Computed values

compound, symmetry, case, functional, remark, result, observed
hcp Al, P63/mmc, -, GGA-PBEsol, -, incompressibility 79 GPa, "Al (fcc, Fm-3m): bulk modulus 76 GPa (298 K, from elastic constants)"
Mg4ReN4, "P-43m, no. 215", "+3% biaxial strain in the (001) plane, other dimensions held", GGA-PBEsol, -, DOS within ~0.2 eV of EF 0.543 states/eV per atom; electron spin polarization in an energy window around EF 41.37 %; largest local magnetic moment (spin contribution) 1.100 μ_B; strain-induced change in total energy 19.30 meV atom⁻¹; mean in-plane stress (negative in compression) 7.818 GPa, -
Sc2GaAl2Sb5, "P1, no. 1", Cm order with 42% unlike pairs, GGA-PBEsol, -, energy difference ΔE with respect to the Imm2 ordered configuration 2.467 meV atom⁻¹, -
Sr2ZnN2, "I4/mmm, no. 139", +1% biaxial strain in the (001) plane, PET-MAD-S 1.6 (machine-learned potential), -, frequency of the lowest Γ-point optical mode (negative values denote imaginary frequencies) 120.6 cm^-1, -
CrH2, Fm-3m, -, GGA-PBEsol, not the ground state, cell volume per atom 5.5 Å^3/atom, -
Cd4S2SeTe, Cm, -3% biaxial strain in the (001) plane, HSE06@PBE, -, calculated bandgap 1.05 eV, -
IrCo3, P-6m2, -2% biaxial strain in the (0001) plane, PET-OMat-S (machine-learned potential), -, cell volume per atom 11.7 Å^3/atom, -
VReS4, -, "two-dimensional structure, -2% biaxial strain in its plane", r2SCAN meta-GGA, doubtful, electron effective mass 0.63 m_0, -
Au5AgSn6, "P-3m1, no. 164", -, r2SCAN meta-GGA, -, formation enthalpy -0.11 eV/atom, -
VNbO4, "Cmmm, no. 65", -1% biaxial strain in the (010) plane, GGA-PBEsol, -, magnetic moment per atom 0.30 μB per atom, -
Zn8S5Se3, "P3m1, no. 156", -, PET-MAD-S 1.6 (machine-learned potential), -, cell volume per atom 20.7 Å^3/atom, -
Ga4TeSe2S, "Cm, no. 8", -1.2% biaxial strain in the (001) plane, rev-vdW-DF2, -, harmonic mean of the directional hole effective masses 0.283 m_0; strain-induced change in total energy 1.943 meV atom⁻¹; mean in-plane stress (negative in compression) -0.981 GPa, -
NaLiMn3O6, C2, +3% uniaxial strain along [100], GGA-PBEsol, -, largest local magnetic moment (spin contribution) 3.514 μ_B; strain-induced change in total energy 3.231 meV atom⁻¹; longitudinal stress in uniaxial tension (+) or compression (−) 3.557 GPa, -
SiZrO4, "I-4m2, no. 119", -, SevenNet-l3i5 (machine-learned potential), without LO-TO splitting, highest-frequency Γ mode without LO–TO splitting 760 cm^-1, "SiZrO4 (zircon, tetragonal, I41/amd): highest zone-centre phonon 1008 cm⁻¹ (Raman spectroscopy)"
CoPd, "P3m1, no. 156", no spin, GGA-PBE, -, DOS within ~0.2 eV of EF 2.785 states/eV per atom, -
HfNbTi2Si4, Pmmm, at 10 GPa, r2SCAN meta-GGA, -, cell volume per atom 14.5 Å^3/atom, -
K5Cl3Br2, "Immm, no. 71", -, GGA-PBEsol, -, unit-cell parameter a 4.493 Å; unit-cell edge length b 6.387 Å; unit-cell edge length c 22.56 Å; ρ_calc 2.368 g/cc; mean NN distance 3.144 Å, -
Pd5NiGe3, "Amm2, no. 38", +2.4% uniaxial strain along [010], GGA-PBEsol, -, distance from Ge to its farthest first-shell neighbor 2.775 Å; average lateral strain -1.082 %, -
BaAl2B2O7, "R32, no. 155", "+3% biaxial strain in the (0001) plane, other dimensions held", GGA-PBEsol, -, electron effective mass 0.53 m_0, -
hexagonal CsMgCl3, -, "+1.5% uniaxial strain along [0001], other dimensions held", GGA-PBE, -, calculated bandgap 5.05 eV, unstrained CsMgCl3 (P63/mmc): band gap 8.5 eV
ZrReS4, "P-6m2, no. 187", -1% biaxial strain in the (0001) plane, PBE+D3(BJ), -, unit-cell parameter a 3.345 Å; unit-cell edge length c 11.78 Å; ρ_calc 5.902 g/cc; mean NN distance 2.468 Å; d_min(Zr–first shell) 2.527 Å; distance from Zr to its farthest first-shell neighbor 2.527 Å, -
SrMgOS, "R3m, no. 160", -, revTPSS, -, calculated direct band gap 2.372 eV, -
1T-SnSe2, -, +2.25% shear strain between [11-20] and [1-100], PBE+D3(BJ), -, calculated direct band gap 0.838 eV, "unstrained SnSe2 (CdI2 type, P-3m1): smallest direct gap 1.97 eV (single crystal, 77 K, allowed direct transitions, optical absorption edge)"
RbPb2I5, "I4/mcm, no. 140", at 6 GPa, PBEsol+D3, -, cell volume per atom 31.1 Å^3/atom, -